As measured, Te (P3121) has a Debye temperature of 153 K (low-temperature value). We ran revPBE on t-tellurium (remark: doubtful: it relaxed to a cell whose proportions differ from the given one's by over 8%) and found that its elastic Debye temperature is 123.2 K.

When MnCoOS [Cm] is calculated with MACE-MPA-0 (machine-learned potential) (remark: doubtful: it relaxed to a cell whose proportions differ from the given one's by over 8%), the elastic Debye temperature is 241.0 K.

When CrTiCAs [R3m] is calculated with SevenNet-l3i5 (machine-learned potential), the elastic Debye temperature is 458.2 K.

When TaRuRhAl [P4mm] is calculated with GGA-PBEsol, the elastic Debye temperature is 385.7 K.

We ran GGA-PBEsol on RuCuTi2 [P4/mmm] and found that its elastic Debye temperature is 405.6 K.

We ran GGA-PBE on In2MoO6 [P42/mnm] and found that its elastic Debye temperature is 471.0 K.

When RhCuAl2 [P4/mmm] is calculated with GGA-PBEsol, the elastic Debye temperature is 449.0 K.

In experiments on unstrained MoP (hexagonal WC-type, P-6m2), the Debye temperature is 573 K (single crystal, calorimetric, specific heat). When molybdenum phosphide [I41md] (at the lattice parameters of TaP) is calculated with GGA-PBEsol, the elastic Debye temperature is 504.6 K.

Experiment gives Au (Fm-3m) a Debye temperature of 165 K (compiled low-temperature limit). We ran GGA-PBE on hcp gold and found that its elastic Debye temperature is 153.4 K.

When marcasite-type RuP2 [Pnnm] is calculated with GGA-PBEsol, the elastic Debye temperature is 655.7 K.

We ran GGA-PBEsol on MgBe4SSe4 [Imm2] and found that its elastic Debye temperature is 411.0 K.

We ran GGA-PBE on PbGeMoO6 [P312] and found that its elastic Debye temperature is 332.9 K.

When ordered AlP0.75As0.25 [Cm] is calculated with PET-OMat-S (machine-learned potential), the elastic Debye temperature is 488.7 K.

When InBN2 [P-4m2] is calculated with GGA-PBEsol, the elastic Debye temperature is 650.4 K.

When MnRh2Lu [Fm-3m] (at the lattice parameters of MnRh2Ti) is calculated with GGA-PBEsol, the elastic Debye temperature is 354.0 K.

We ran PET-MAD-S 1.6 (machine-learned potential) on zinc silicon nitride [P3m1] and found that its elastic Debye temperature is 702.3 K.

When AgBiPCl [Pmn21] is calculated with GGA-PBEsol, the elastic Debye temperature is 191.6 K.

We ran GFN1-xTB (tight binding) on InAl5P6 [Pmm2] and found that its elastic Debye temperature is 406.0 K.

When LiIrAl2 [Fm-3m] is calculated with GGA-PBEsol, the elastic Debye temperature is 411.0 K.

When Ca2BiNbO6 [Amm2] is calculated with GGA-PBE, the elastic Debye temperature is 228.9 K.

When ScSi2NbO8 [I-4m2] is calculated with GGA-PBE, the elastic Debye temperature is 739.9 K.

We ran GGA-PBEsol on Cd2TeS [P4/mmm] and found that its elastic Debye temperature is 252.2 K.

We ran r2SCAN+D3(BJ) on YSc2AlN4 [I4/mmm] and found that its elastic Debye temperature is 816.3 K.

We ran GGA-PBEsol on P3Sb [Pm] and found that its elastic Debye temperature is 301.8 K.

In experiments on AlP (F-43m), the Debye temperature is 687 K (300 K). When wurtzite aluminium phosphide is calculated with GGA-PBE, the elastic Debye temperature is 535.5 K.

We ran GGA-PBE on PbGe2C3 [P3m1] and found that its elastic Debye temperature is 495.6 K.

We ran rigid-ion Morse (force field) on CoZnO2 [Cm] and found that its elastic Debye temperature is 378.9 K.

In the lab, Co (Fm-3m) shows a Debye temperature of 410 K (cubic). When cobalt [Fm-3m] is calculated with GGA-PBEsol, the elastic Debye temperature is 540.8 K.

We ran GGA-PBE on Cs3KAg2Sb2 [Pm] and found that its elastic Debye temperature is 106.5 K.

We ran rigid-ion Morse (force field) on calcium zirconium oxide [R-3] and found that its elastic Debye temperature is 522.5 K.

When ordered Sn0.25Ge0.375Si0.375 [Cm] is calculated with MACE-MPA-0 (machine-learned potential), the elastic Debye temperature is 290.6 K.

We ran PET-MAD-S 1.6 (machine-learned potential) on ordered InP0.625Sb0.375 [Pm] and found that its elastic Debye temperature is 240.0 K.